orthorhombic ordered GaP₀.₈₇₅As₀.₁₂₅ in Fmm2, In substituting for Ga (In_Ga) (site 4 of 4), on 1 of 24 sublattice sites by HSE06 → theoretical largest gap near EF 2.191 eV, theoretical HOMO-LUMO energy gap ΔEHL 2.191 eV
tetragonal Al₂In₅As₇ in I4̄m2 by HISS → theoretical largest gap near EF 1.390 eV, theoretical HOMO-LUMO energy gap ΔEHL 1.390 eV
hexagonal ZnTe in P6₄22, Pb substituting for Zn (Pb_Zn), on 1 of 12 sublattice sites by HSE12s → theoretical largest gap near EF 1.143 eV, theoretical HOMO-LUMO energy gap ΔEHL 1.143 eV [observed: undoped ZnTe (F-43m): band gap = 2.39 eV (2 K)]
tetragonal Ir₂BaBP in I4mm by PBEsol → DOS near EF (about ±0.4 eV) 0.273 states/eV per atom
HfZr3S4Se4 in P1, Sb substituting for S (site 2 of 4), 1 in 8 by HSE06+D3(BJ) → theoretical HOMO-LUMO energy gap ΔEHL 0.000 eV
rhombohedral SiP in R3̄m, two-dimensional (2D) nanosheet, 1-layer slab by HSE06+D3 → theoretical band-gap energy 2.5 eV [observed: bulk SiP (Cmc21): band gap = 1.71 eV]
(100)-oriented orthorhombic Pt₂RhB surface in Pmmn, 4.2 Å thick film by HSE12s (remark: doubtful: it includes the strain energy of another functional's geometry) → E_surf 2.2 J/m²
Mg3N2 in Ia-3, Mo substituting for Mg, 1 in 24 by mBEEF → net spin magnetic moment per cell 4 μ_B, largest local spin magnetic moment μ_spin 2.442 μ_B
monoclinic OsCs₂O₂F₄ in C2/m, neutral F interstitial (Fᵢ), 36 atoms/cell by r2SCAN (remark: doubtful: differences from other cells or methods may come from unequal k-meshes, smearings or other settings) → largest local spin magnetic moment μ_spin 0.216 μ_B
monoclinic ordered Li₂Ba₀.₅Sr₀.₅O₂ in C2/m by PBEsol → bulk modulus 63 GPa
tetragonal SnInPd₂Sr in P4/nmm by HSE06 (remark: doubtful: it includes the strain energy of another functional's geometry) → heat of formation -0.8 eV/atom
(100)-oriented monoclinic Pb₃SSeTe surface in C2/m, 13.0 Å thick film by HISS → theoretical band-gap energy 1.3 eV
(100)-oriented tetragonal Zn₄Pd₂Y surface in P4₂/mnm, 11.0 Å thick film by r2SCAN → workfunction 4.1 eV
ZrCuSn in Pnma, (010) surface, 8.6 Å film by HSE06 (remark: doubtful: it includes the strain energy of another functional's geometry) → E_surf 1.5 J/m²
monoclinic TiWZr₂Te₈ in C2/m, two-dimensional (2D) nanosheet, 2-layer slab by optB86b-vdW → DOS near EF (about ±0.2 eV) 0.623 states/eV per atom
monoclinic Zn₂Hg₃MgS₆ in Cm, Se substituting for S (Se_S) (next to 2 Hg and 2 Zn), on 1 of 18 sublattice sites by mBEEF (remark: doubtful: it includes the strain energy of another functional's geometry) → energy of substitution 0.1 eV
Ta2SnO6 in C2/c, Cr substituting for Ta, 1 in 8 by PBEsol → theoretical HOMO-LUMO energy gap ΔEHL 0.202 eV
hexagonal BiTiSe₂ in P6̄m2, neutral antisite Ti on the Bi sublattice (Ti_Bi), 36 atoms/cell by PBEsol+DMFT → long-time d-shell moment in the paramagnet (maximum over sites) 1.113 μ_B, max. d-shell μ_inst 1.823 μ_B
monoclinic AgMgSe₂O₆ in C2/m, I substituting for Se (I_Se), on 1 of 6 sublattice sites by PET-OMat-S (machine-learned potential) → energy of substitution 1.4 eV
Sc3Sb2Te in C2/m, As substituting for Sb, 1 in 10 by PBEsol → energy of substitution -0.8 eV
triclinic W₂CuCaO₈ in P1̄ by PBEsol → theoretical largest gap near EF 1.522 eV, theoretical HOMO-LUMO energy gap ΔEHL 0.125 eV
(101̄0)-oriented hexagonal GaIn₂Mg₃Ca₃ surface in P6̄2m, 20.6 Å thick film by HSE12 (remark: doubtful) → DOS near EF (about ±0.2 eV) 0.414 states/eV per atom
rhombohedral Ga₄Rh₃ in R3̄m, Ir substituting for Rh (Ir_Rh) (14-fold site), on 1 of 12 sublattice sites by PBEsol → energy of substitution 0.6 eV
(101)-oriented tetragonal CuRh₅Fe₄ surface in P4/mmm, 11.7 Å thick film by r2SCAN+rVV10 (remark: doubtful: it includes the strain energy of another functional's geometry) → E_surf 2.8 J/m²